Calculated properties

With HSE06, we obtain for CdZn5SSe5 (P3m1) a computed largest E<sub>g</sub> near the Fermi energy of 2.287 eV and a computed energy gap between occupied and unoccupied states of 2.287 eV. With HSE06, we obtain for Sr<sub>Cs</sub> in PdCs<sub>2</sub>I<sub>2</sub>Cl<sub>4</sub> (I4/mmm) (substituted fraction x = 1/8) a computed largest E<sub>g</sub> near the Fermi energy of 1.105 eV and a computed energy gap between occupied and unoccupied states of 0.000 eV. With HSE06, we obtain for In<sub>Sn</sub> in Sn<sub>2</sub>SrCs<sub>2</sub>S<sub>4</sub> (C2/m) (substituted fraction x = 1/6) a computed largest E<sub>g</sub> near the Fermi energy of 0.879 eV and a computed energy gap between occupied and unoccupied states of 0.000 eV. Calculations on AuCl (I41/amd) with HSE06 yield a computed largest E<sub>g</sub> near the Fermi energy of 2.608 eV and a computed energy gap between occupied and unoccupied states of 2.608 eV. Calculations on V<sub>2</sub>BaO<sub>6</sub> (C222) with HSE06 yield a computed largest E<sub>g</sub> near the Fermi energy of 4.509 eV and a computed energy gap between occupied and unoccupied states of 4.509 eV. Calculations on Ni<sub>Cr</sub> in HCrO<sub>2</sub> (Pc) (substituted fraction x = 1/12) with vdW-DF (remark: doubtful: the moment doesn't fit the electron count, so bands are partly filled on this k-mesh) yield a computed largest E<sub>g</sub> near the Fermi energy of 1.214 eV and a computed energy gap between occupied and unoccupied states of 0.000 eV. As measured, HCrO2 (phase not stated) has an optical gap of 3.0 eV (n-type inner layer of passive film on Cr, pH 8.5 buffer, photocurrent spectroscopy). With HSE06, we obtain for neutral Vac<sub>Sn</sub> (site 1 of 2) in SnPbO<sub>3</sub> (C2/c) (cell size N<sub>atoms</sub> = 40) a computed largest E<sub>g</sub> near the Fermi energy of 1.937 eV and a computed energy gap between occupied and unoccupied states of 1.937 eV. Experimentally, undoped SnPbO3 (Fd-3m) has a band gap of 2.8 eV (powder, UV-vis diffuse reflectance). With DD-RSH-CAM, we obtain for P<sub>O</sub> (next to 1 Ge and 2 Zr) in TiZr<sub>2</sub>GeO<sub>8</sub> (Cmmm) (substituted fraction x = 1/32) a computed largest E<sub>g</sub> near the Fermi energy of 2.304 eV, a computed energy gap between occupied and unoccupied states of 2.304 eV, a net spin magnetisation per cell of 1 μB and a largest local spin magnetic moment μ<sub>spin</sub> of 0.425 μB. Calculations on P<sub>O</sub> in ScCaAsO (Pmma) (substituted fraction x = 1/8) with HSE06 yield a computed largest E<sub>g</sub> near the Fermi energy of 0.501 eV and a computed energy gap between occupied and unoccupied states of 0.000 eV. Calculations on FeAgS<sub>2</sub>O<sub>8</sub> (C2/m) with HSE06 (remark: not the ground state) yield a computed largest E<sub>g</sub> near the Fermi energy of 2.660 eV, a computed energy gap between occupied and unoccupied states of 2.660 eV and a largest local spin magnetic moment μ<sub>spin</sub> of 4.224 μB. Calculations on neutral Vac<sub>F</sub> (5-fold site) in Be<sub>2</sub>NaRb<sub>3</sub>F<sub>8</sub> (P-3m1) (cell size N<sub>atoms</sub> = 28) with HSE06 yield a computed largest E<sub>g</sub> near the Fermi energy of 5.761 eV, a computed energy gap between occupied and unoccupied states of 1.070 eV, a net spin magnetisation per cell of 1 μB and a largest local spin magnetic moment μ<sub>spin</sub> of 0.135 μB. Calculations on a neutral As-on-Al antisite (next to 4 As) in In3Al2P2As3 (Imm2) (30-atom cell) with HSE06 yield a computed largest E<sub>g</sub> near the Fermi energy of 0.567 eV and a computed energy gap between occupied and unoccupied states of 0.567 eV. Calculations on neutral Gd<sub>i</sub> in GdBaCl<sub>5</sub> (C2/c) (cell size N<sub>atoms</sub> = 28) with HSE06 yield a computed largest E<sub>g</sub> near the Fermi energy of 3.360 eV, a computed energy gap between occupied and unoccupied states of 0.066 eV, a net spin magnetisation per cell of 38 μB and a largest local spin magnetic moment μ<sub>spin</sub> of 7.416 μB. With HISS+SOC, we obtain for neutral Vac<sub>S</sub> (site 5 of 5) in Sn<sub>2</sub>Pb<sub>5</sub>S<sub>5</sub>Se<sub>2</sub> (Cm) (cell size N<sub>atoms</sub> = 42) a computed largest E<sub>g</sub> near the Fermi energy of 0.376 eV and a computed energy gap between occupied and unoccupied states of 0.376 eV. Calculations on AlRhZrMg (F-43m) with r2SCAN0 yield a computed largest E<sub>g</sub> near the Fermi energy of 1.678 eV and a computed energy gap between occupied and unoccupied states of 1.678 eV. Calculations on Fe<sub>P</sub> in enargite-type Cu<sub>3</sub>PS<sub>4</sub> (substituted fraction x = 1/4) with DD-RSH-CAM yield a computed largest E<sub>g</sub> near the Fermi energy of 1.606 eV, a computed energy gap between occupied and unoccupied states of 0.000 eV, a net spin magnetisation per cell of 3 μB and a largest local spin magnetic moment μ<sub>spin</sub> of 4.041 μB.